According to r2SCAN meta-GGA, the Tl<sub>2</sub>Li<sub>3</sub>Br<sub>5</sub>(010) surface (space group C2/m, #12) (thickness t = 4.2 Å) has a calculated E<sub>g</sub>^dir of 4.569 eV.

According to rVV10, the hexagonal close-packed elemental tin(11-20) surface (thickness t = 6.7 Å) has a work function of 4.18 eV. As measured, Sn (I41/amd) has a work function of 4.4 eV (clean surface in vacuum).

At the r2SCAN meta-GGA level, an ultrathin sheet of aluminium monoselenide (space group P6<sub>3</sub>mc, #186) (number of layers: 4) shows an electron affinity of 3.92 eV.

According to r2SCAN meta-GGA, Li substituting for Ni in CoPtNiAl3 (space group P4/mmm) (1 in 8) has a lattice constant a of 2.846 angstrom, a unit cell dimension c of 18.59 angstrom, an average of the 8 shortest interatomic distances from the doping site of 2.535 angstrom and a change in cell volume per atom of 0.629 %.

According to DFT (PBEsol), Sr<sub>4</sub>TeS<sub>3</sub> (space group Pm-3m, #221) has a ρ of 4.069 g/cm3, an average distance from each atom to its closest neighbor of 3.083 angstrom, a lattice constant a of 6.166 angstrom, a mean interatomic distance between tellurium and its 6 nearest neighbouring atoms of 3.083 angstrom and a mean interatomic distance between sulfur and its 6 nearest neighbouring atoms of 3.083 angstrom.

At the WC level, substitutional W on the Mn site (W<sub>Mn</sub>) in Co<sub>2</sub>MnGe (space group Fm-3m, #225) (1 of 8 replaced) shows a near-Fermi-level density of states (DOS, window half-width ≈ 0.4 eV) of 0.495 states/eV per atom, a spin polarization near the Fermi level of 23.19 %, a total spin moment per cell of 38.87 Bohr magnetons and a largest on-site spin moment of 3.071 Bohr magnetons.

According to DFT (PBEsol), the InPd<sub>2</sub>Np<sub>2</sub>(100) surface (space group P4/mbm, #127) (thickness t = 7.5 Å) (remark: not the ground state) has a spin polarization near the Fermi level of 78.84 % and a largest on-site spin moment of 3.781 Bohr magnetons.

According to DFT (PBEsol), half-Heusler CdNaAs has a lowest optical phonon frequency at Γ (imaginary shown as negative) of 130.4 1/cm.

At the DD-r2SCANH level, substitutional C on the O site (C<sub>O</sub>) (4-fold site) in VMgO<sub>3</sub> (space group Cmcm, #63) (1 of 18 replaced) shows a calculated widest gap in the density of states around E<sub>F</sub> of 3.881 eV, a calculated HOMO-LUMO energy gap ΔE<sub>HL</sub> of 3.881 eV, a total spin moment per cell of 4 Bohr magnetons and a largest on-site spin moment of 0.813 Bohr magnetons.

According to RPA@r2SCAN, PtNiCo<sub>2</sub>B<sub>4</sub> (space group Cm, #8) (remark: doubtful: the cell and its end members may not have kept one structure) has an energy of mixing ΔE<sub>mix</sub> (reference states: CoNiB<sub>2</sub> and CoPtB<sub>2</sub>, both in space group C2/m) of 10.93 meV per atom.

At the r2SCAN meta-GGA level, substitutional Mg on the Au site (Mg<sub>Au</sub>) in Au<sub>2</sub>Ti (space group I4/mmm, #139) (x_Mg = 5.56%) shows a near-Fermi-level density of states (DOS, window half-width ≈ 0.4 eV) of 0.549 states/eV per atom, a spin polarization near the Fermi level of 45.47 %, a total spin moment per cell of 5.196 Bohr magnetons and a largest on-site spin moment of 0.515 Bohr magnetons.

At the SevenNet-l3i5 (machine-learned potential) level, substitutional Ni on the Cd site (Ni<sub>Cd</sub>) in cadmium(II) telluride (1 of 16 replaced) shows a substitution energy of 1.26 eV.

At the r2SCAN meta-GGA level, the AlIr<sub>2</sub>W(110) surface (space group P4/mmm, #123) (thickness t = 10.0 Å) shows a near-Fermi-level density of states (DOS, window half-width ≈ 0.2 eV) of 0.598 states/eV per atom.

At the r2SCAN meta-GGA level, substitutional Ti on the Fe site (Ti<sub>Fe</sub>) in monoclinic iron(III) arsenate (space group P2<sub>1</sub>/c, #14) (1 of 8 replaced) (remark: not the ground state) shows a lattice constant a of 5.041 angstrom, a lattice parameter b of 8.148 angstrom, a unit cell dimension c of 7.995 angstrom, an average of the 5 shortest interatomic distances from the doping site of 1.907 angstrom and a change in cell volume per atom of 0.298 %.

At the DFT (PBEsol) level, neutral interstitial Ba (Ba<sub>i</sub>) in Zn<sub>4</sub>Mg<sub>6</sub>Ba (space group P-6m2, #187) (33-atom supercell) shows a near-Fermi-level density of states (DOS, window half-width ≈ 0.4 eV) of 0.403 states/eV per atom.

According to optB88-vdW, a neutral La vacancy in La2Ni4AgP3 (space group P-4m2) (30-atom cell, from the pure elements) (remark: doubtful: it includes the strain energy of another functional's geometry) has a formation energy E<sub>f</sub> of 3.93 eV.

According to r2SCAN+SOC, the BiAlS<sub>2</sub>(11-20) surface (space group R-3m, #166) (thickness t = 5.2 Å) has a VBM depth below vacuum of 5.05 eV.

At the r2SCAN+SOC level, a neutral vacant Sc site (Va<sub>Sc</sub>) (next to 1 Ga and 5 Te) in GaSc<sub>5</sub>Te<sub>4</sub> (space group I4/m, #87) (30-atom supercell) shows a near-Fermi-level density of states (DOS, window half-width ≈ 0.4 eV) of 0.398 states/eV per atom.

At the HSE06 hybrid DFT level, the AlGa<sub>4</sub>InSb<sub>6</sub>(010) surface (space group Cm, #8) (thickness t = 6.5 Å) shows a surface energy per unit area of 0.45 J/m2.

According to DFT (PBEsol), zinc monoxide (space group I4/m, #87) has a calculated E<sub>g</sub>^dir of 1.058 eV. When ZnO (P63mc) is measured, the band gap is 3.37 eV (powder, 10 K, photoluminescence).

At the HSE06 hybrid DFT level, a (110)-oriented film of IrRuSc<sub>2</sub> (approximately 9 Å thick, with Co on the outermost Ir sites) shows a near-Fermi-level density of states (DOS, window half-width ≈ 0.2 eV) of 0.430 states/eV per atom, a spin polarization near the Fermi level of -6.97 % and a largest on-site spin moment of 1.757 Bohr magnetons.

According to rev-vdW-DF2, the SnIn<sub>2</sub>Au<sub>3</sub>(010) surface (space group P2<sub>1</sub>/m, #11) (thickness t = 5.8 Å) has a near-Fermi-level density of states (DOS, window half-width ≈ 0.2 eV) of 0.379 states/eV per atom.

At the HSE06 hybrid DFT level, a (110)-oriented film of ScLa<sub>4</sub> (~8 Å thick ({100} of the parent cubic lattice)) shows a calculated energy gap of 0.00 eV.

At the HSE06@PBE level, a sheet of BiSbSe2Te (space group R3m) (2 layers) shows a VBM depth below vacuum of 5.69 eV.